First-principles data

| Formula | Symmetry | System | experiment | Functional | Remark | Result |
|---|---|---|---|---|---|---|
| ZnTiN2 | I-42d | - | - | LDA | - | reciprocal of the direction-averaged inverse hole effective mass 0.906 m_e |
| Ge3S2Se4 | P-3m1 | - | - | r²SCAN+rVV10 | - | density ρ 5.034 g/cc; mean nearest-neighbour distance 2.507 angstrom; length of lattice vector a 3.534 angstrom; Ge-site bond length averaged over the 6 nearest neighbours 2.507 angstrom |
| CuNi2AuN | P4/mmm | - | - | PET-OMat-S (machine-learned potential) | - | B_0 185 GPa |
| FrPtH2 | Cmcm | - | - | PET-MAD-S 1.6 (machine-learned potential) | without LO-TO splitting | highest Γ-point phonon frequency 1625 cm^-1 |
| Ca3Ga3Ge2SbO14 | P321 | - | - | SG4 | - | conduction-band effective mass 0.39 m_e |
| ordered PbZr0.5Ti0.5O3 | Pm | - | - | PBEsol | - | conduction-band effective mass 0.61 m_e |
| CaAuZn2Si | I4mm | - | - | r²SCAN+SOC | - | DOS within ~0.2 eV of E_F 0.292 states/eV per atom |
| Mo3W3Pt2 | R32 | - | - | PBEsol | - | Voigt–Reuss–Hill shear modulus 100.2 GPa; VRH Young's modulus 271.0 GPa; single-crystal elastic constant C11 432.1 GPa; single-crystal elastic constant C12 218.7 GPa; single-crystal elastic constant C13 264.3 GPa; single-crystal elastic constant C33 387.3 GPa |
| LiRuF6 | P312 | +2.4% biaxial strain in the (0001) plane, other dimensions held | - | MS2 | - | net spin moment 0.4 μ_B/atom |
| Zn4SSeTe2 | P-42m | - | - | Stillinger-Weber (force field) | without LO-TO splitting | highest Γ-point phonon frequency 407 cm^-1 |
| Na2PtF6 | Fm-3m | - | - | PET-MAD-S 1.6 (machine-learned potential) | - | V/N 13 Å³/atom |
| full-Heusler TiFe2Sn | - | shear strain of +5.4% between the [001] and [110] directions | - | r2SCAN | without LO-TO splitting | highest Γ-point phonon frequency 289 cm^-1 |
| ordered Cd0.6Hg0.4Te | I-4m2 | - | - | r2SCAN | - | length of lattice vector a 4.652 angstrom; c-axis length 32.69 angstrom; density ρ 6.463 g/cc; mean nearest-neighbour distance 2.841 angstrom |
| wurtzite GaAs | P63mc | +1.5% biaxial strain in the (11-20) plane | GaAs (P63mc): highest zone-centre phonon 267 cm⁻¹ (nanostructure, Raman scattering at room temperature) | PBEsol | without LO-TO splitting | highest Γ-point phonon frequency 263 cm^-1 |
| B2 NiMn | Pm-3m | +3% uniaxial strain along [001] | - | r2SCAN | - | DOS within ~0.2 eV of E_F 0.440 states/eV per atom; avg. Fermi velocity v_F 4.781 10⁵ m/s; spin polarisation in the vicinity of the Fermi level -27.63 %; maximum atom-resolved spin moment 3.850 μB; E_strained − E_unstrained 1.763 meV per atom; σ (uniaxial, tension positive) 1.143 GPa |
| B5N4P | I-4 | [001] axis strained uniaxially by +0.8% | - | PBEsol | without LO-TO splitting | highest Γ-point phonon frequency 1047 cm^-1 |
| Sc2ZrGa | P4/mmm | - | - | PBEsol | - | calculated VBM–CBM gap 0.0 eV |
| HfCo2Au | P4/mmm | - | - | HSE06 | doubtful | V/N 15 Å³/atom |
| ZrTaAu8 | Cmmm | - | - | PET-OMAD-S (machine-learned potential) | - | lowest ω_opt(Γ) (< 0 if imaginary) 61.96 cm^-1 |
| Ba2LaRuO6 | R-3 | [11-20] axis strained uniaxially by +1% | - | mTASK | not the ground state | net spin moment 0.3 μ_B/atom |
| RhGe2 | Fm-3m | lattice fixed to that of RhSn2 | - | r2SCAN | without LO-TO splitting | highest Γ-point phonon frequency 69 cm^-1 |
| BiSbOS2 | P4/nmm | biaxial ε_∥ = +3%, (001) plane | - | HISS+SOC | - | calculated lowest direct band-gap energy E_dir 0.690 eV |
| ordered In0.2Ga0.4Al0.4As | I-4m2 | - | - | r2SCAN | - | lowest ω_opt(Γ) (< 0 if imaginary) 53.74 cm^-1 |
| YRuO3 | Pnma | - | - | MACE-MPA-0 (machine-learned potential) | - | B_0 191 GPa |
| ZnSiN2 | R-3m | +0.5% uniaxial strain along [11-20] | - | PBEsol | - | E_strained − E_unstrained 0.240 meV per atom; σ (uniaxial, tension positive) 2.312 GPa |
| BaLa2Hg3 | P4/mmm | lattice fixed to that of CaLa2Hg3 | - | HSE06 | - | DOS within ~0.2 eV of E_F 0.753 states/eV per atom |
| Zr2TiAu | P4/mmm | - | - | r2SCAN | - | lowest ω_opt(Γ) (< 0 if imaginary) 88.51 cm^-1 |
| Rb4SSe | P4/mmm | +1% biaxial strain in the (001) plane, other dimensions held | - | PBEsol | without LO-TO splitting | highest Γ-point phonon frequency 151 cm^-1 |
| Sc2ZrGaC | P4/mmm | lattice fixed to that of Sc2TiGaC | - | r2SCAN | - | mean nearest-neighbour distance 2.339 angstrom; Zr-site bond length averaged over the 2 nearest neighbours 2.104 angstrom |
| anti-Ruddlesden-Popper Ca4Sb2O | I4/mmm | on the lattice of Ca4Bi2O | - | TASK | - | calculated lowest direct band-gap energy E_dir 2.220 eV |
| Ti2CrN | P-3m1 | - | - | PBEsol | - | single-crystal elastic constant C33 288.6 GPa; single-crystal elastic constant C44 37.18 GPa; highest phonon frequency at q = 0 for the cell used in the calculation 589.8 cm^-1; maximum atom-resolved spin moment 1.799 μB; VRH Poisson's ratio 0.307; longitudinal wave speed c_L in a polycrystal 6.653 km s⁻¹ |
| Na2CaCl4 | Cmmm | - | - | PBEsol | - | polycrystalline transverse sound velocity 2.200 km s⁻¹; Debye temperature Θ_D from the average sound velocity 245.5 K |